SevenNet-l3i5 (machine-learned potential) run on AsNb6P5 [Imm2], (010) face, 15.0 Å thick film finished: surface energy γ = 2.4 J/m2
RPBE run on marcasite iron ditelluride [Pnnm] (remark: doubtful: the gap is so narrow that the bands may be crossed or inverted) finished: computed band gap = 0.1 eV [measured: band gap 0.35 eV (electrical transport)]
PBEsol run on vanadium diselenide, sheet finished: WF = 5.1 eV
TPSS run on anatase-type ZrO2 [I41/amd], (001) surface, 16.2 Å film finished: electron affinity χ = 2.7 eV [measured: ZrO2 (phase not stated): electron affinity 2.07 eV]
PBEsol0 run on AlBN2, (11-20) film, ~8 Å slab cut parallel to the {110} planes of the cubic parent structure finished: computed band gap = 4.4 eV
PBE run on half-Heusler BiLuPt, (110) face, 11.8 Å thick film finished: computed band gap = 0.0 eV
r2SCAN run on ordered NiGe0.5Si0.5, (100) film, ~9 Å thick, outermost Ge replaced by V finished: density of states N(E) averaged over approximately E_F ± 0.2 eV = 0.437 states/eV per atom, near-E_F spin polarization = 31.86 %, maximum local spin moment = 2.009 μB
PBE+D3(BJ) run on NbS4Sb [P2/m] finished: bulk elastic modulus = 39 GPa
PBE run on Co2Al5 intermetallic [C2/m], (100) face, 12.6 Å thick film finished: mean NN distance = 2.538 Å, film thickness t from the outermost nuclear positions = 12.43 Å, smallest interatomic separation = 2.471 Å
MACE-MPA-0 (machine-learned potential) run on cesium calcium hydride [R-3m], neutral cesium vacancy, 45-atom supercell, -1% in-plane biaxial strain, (111)-oriented in the ordered crystal's frame, pure-element reservoirs finished: ΔE_f = 2.3 eV
PBEsol run on TiSiN2O [Cc], (010) surface, 11.6 Å film finished: mean NN distance = 1.705 Å, film thickness t from the outermost nuclear positions = 11.25 Å, smallest interatomic separation = 1.622 Å
r2SCAN run on cubic thorium oxide, substitutional hydrogen on the oxygen site, 1 in every 16 substituted finished: unit-cell edge length a = 5.602 Å, mean dopant-site bond length (CN = 4) = 2.453 Å, relative change in mean atomic volume = 0.033 %